Calculations on VInO2 (R-3m, no. 166) with vdW-DF-C09 yield a heat of formation of -1.95 eV per atom.
With rVV10, we obtain for Pt3SeS5 (P3m1, no. 156) (remark: without LO-TO splitting) a highest Γ-point phonon frequency of 318 cm-1.
Calculations on InAl3P3Bi (P3m1, no. 156) (P = 4.5 GPa) with GFN1-xTB (tight binding) (remark: without LO-TO splitting) yield a highest Γ-point phonon frequency of 405 cm-1.
Calculations on RbMgAgTe2 (I-4m2) (-0.5% uniaxial strain along [001]) with PBEsol yield a static dielectric constant κ of 11.4.
With BLYP, we obtain for Co2GaGe2 (P-3m1, no. 164) a heat of formation of -0.04 eV per atom.
Calculations on InSiTe3 (P-31m, no. 162) (under uniaxial strain of -2.4% in the [1-100] direction) with HSE06+D3 (remark: without LO-TO splitting) yield a highest Γ-point phonon frequency of 501 cm-1.
Calculations on IrAsTe (Pmn21, no. 31) with SCAN0 yield a mean atomic volume of 19.7 Å3/atom.
With LDA, we obtain for Ti3MoSi2Ge2 (Pmm2, no. 25) a DOS near EF (about ±0.2 eV) of 0.548 states/eV per atom.
Calculations on BaSrPtGe (R3m) with WC yield a mean atomic volume of 35.1 Å3/atom.
Calculations on FrRbAg2Te2 (P-3m1, no. 164) (at the lattice parameters of FrKAg2Te2) with HSE06 (remark: without LO-TO splitting) yield a highest Γ-point phonon frequency of 131 cm-1.
With PBEsol, we obtain for NbRh2Pt (P4/mmm, no. 123) (remark: without LO-TO splitting) a highest Γ-point phonon frequency of 213 cm-1.
Calculations on roquesite (CuInS2) with HSE06 yield a computed Eg^dir of 1.235 eV. Experimentally, it has a band gap of 1.55 eV (chalcopyrite, single crystal, optical absorption).
With PBEsol, we obtain for MgGaAlS2Te2 (P1, no. 1) a mean atomic volume of 26.7 Å3/atom.
Calculations on HfNb3Ru2 (P4/mmm, no. 123) with MACE-MPA-0 (machine-learned potential) yield a mean atomic volume of 17.2 Å3/atom.
With r2SCAN+rVV10, we obtain for Pb2SnBr6 (R-3m, no. 166) a mean atomic volume of 34.7 Å3/atom.
With HSE06, we obtain for Cd6Te5Se (Cm) (+1.5% biaxial strain in the (010) plane) a computed Eg of 1.22 eV.